DFT results

rutile-type WO2, (001) biaxial strain, ε∥ = +2.4%, ε⊥ = 0 / PBEsol / average in-plane normal stress (+ tensile, − compressive) 17.14 GPa
GaAlO3 in R3c, uniaxial strain ∥ [0001]: +0.8% / PBE0@PBE / calculated direct gap Eg,dir 6.434 eV [experiment: GaAlO3 (alloy, R-3c): band gap = 6.45 eV (film, XPS energy-loss onset)]
Lu2ScAlO6 in I4/m, P = 6 GPa / r²SCAN / volume 11 Å^3/atom
LuScO3 in C2/m / WC (remark: doubtful) / hole effective mass mh* harmonically averaged over directions 1.323 mₑ